MACE-MPA-0 (machine-learned potential) gives Zr3Ti2Ag in P4/mmm an incompressibility of 101 GPa.
PET-MAD-S 1.6 (machine-learned potential) predicts that AgSbF4 in P4/mmm has an incompressibility of 86 GPa.
r2SCAN gives magnesium orthogermanate (Mg2GeO4) in P-3m1 an incompressibility of 120 GPa. When Mg2GeO4 (Pnma) is measured, the bulk modulus is 124.6 GPa (powder, synchrotron XRD in a diamond-anvil cell).
MACE-MPA-0 (machine-learned potential) predicts that HfCoSi in I4/mmm has an incompressibility of 156 GPa.